Computed values

Calculations on BiAlCa2O6 [No. 225] (at 6 GPa) with revPBE yield a theoretical minimum vertical band gap of 1.242 eV.
Calculations on Al6P2As3Sb [No. 8] (+1.6% [001] uniaxial strain, lateral dimensions fixed) with PBE+D3(BJ) yield a theoretical E_gap of 1.31 eV.
Calculations on MgTe [F-43m] with PBE yield a crystallographic density D_x of 3.664 g/cm3, an average nearest-neighbour interatomic distance of 2.817 Å, a cell length a of 6.506 Å and an avg. NN distance at the Te site (4 neighbors) of 2.817 Å. In the lab, it shows a = 6.42 Å (zincblende). In the lab, MgTe (wurtzite, P63mc) shows a density of 3.86 g/cm³ (calculated density).
Calculations on HfNbTi2Si4 [Pmmm] (+1% biaxial strain in the (001) plane) with PBEsol yield a density of electronic states g(E) within roughly 0.2 eV on either side of the Fermi level of 0.573 states/eV per atom, an E_strain of 1.418 meV/atom and an average in-plane stress (σ_xx + σ_yy)/2 (tensile > 0) of 1.504 GPa.
With r2SCAN, we obtain for monoclinic hafnium oxide a volume per atom of 11.5 Å³/atom. Experimentally, it has a volume of 11.53 Å³/atom (diffraction).
Calculations on BaAu2PbO4 [C2/m] (+0.75% biaxial strain in the (001) plane) with PBE yield a density of electronic states g(E) within roughly 0.2 eV on either side of the Fermi level of 0.209 states/eV per atom, an E_strain of 0.734 meV/atom and an average in-plane stress (σ_xx + σ_yy)/2 (tensile > 0) of 0.698 GPa.
Calculations on galena (lead sulfide) [No. 225] (at 4 GPa) with SevenNet-0 (machine-learned potential) yield a volume per atom of 25.3 Å³/atom. Measurements on PbS (Fm-3m) at ambient pressure find a volume of 25.86 Å³/atom (120 K, diffraction).
With MACE-MPA-0 (machine-learned potential), we obtain for Al4Ni3Pt [No. 146] a volume per atom of 13.0 Å³/atom.
Calculations on ScHfFe4 [F-43m] with PBEsol yield a total magnetic moment per atom of 0.95 μ_B/atom.
With MACE-MPA-0 (machine-learned potential), we obtain for Sc2MgC2 [No. 187] (+0.5% isotropic strain within the (0001) plane) a volume per atom of 15.2 Å³/atom.
Calculations on Mo2Nb3HfC3 [No. 156] with PET-OMat-S (machine-learned potential) yield a minimum optical phonon frequency ω_min at the Γ point (imaginary modes negative) of 45.08 cm-1.
Calculations on FeEu3O [No. 221] ((110) in-plane biaxial strain of -3%, no out-of-plane cell relaxation) with PBEsol yield a maximum atom-resolved spin moment of 6.622 μ_B.
With rev-vdW-DF2, we obtain for Sn2SSe [No. 38] a ΔH_f of -0.52 eV atom⁻¹.
Calculations on zinc-blende indium phosphide [No. 216] with PBE yield a VRH shear modulus G of 31.29 GPa, an E_VRH of 79.92 GPa, a c11 of 87.10 GPa, a c12 of 46.10 GPa and a c44 of 41.54 GPa. In the lab, it shows a shear modulus of 34 GPa, a Young's modulus of 89 GPa, a C11 of 101.1 GPa (zincblende, 300 K), a C12 of 56.1 GPa and a C44 of 46 GPa (single crystal, 298 K).
With WC, we obtain for SnMn2S4 [No. 65] ((001) in-plane biaxial strain of +2.4%, no out-of-plane cell relaxation) a maximum atom-resolved spin moment of 4.329 μ_B.
Calculations on MnCuF4 [Cmmm] with HSE06 yield a total magnetic moment per atom of 0.67 μ_B/atom.